DFT results

According to PBEsol, CoIrNiAl (Pmmm) has a cell volume per atom of 12.0 Å^3/atom.
At the LDA level, matlockite-type BiOBr (+1.5% uniaxial strain along [100]) shows a cell volume per atom of 19.8 Å^3/atom. In the lab, unstrained BiOBr (P4/nmm) shows a volume of 20.64 Å³/atom (diffraction).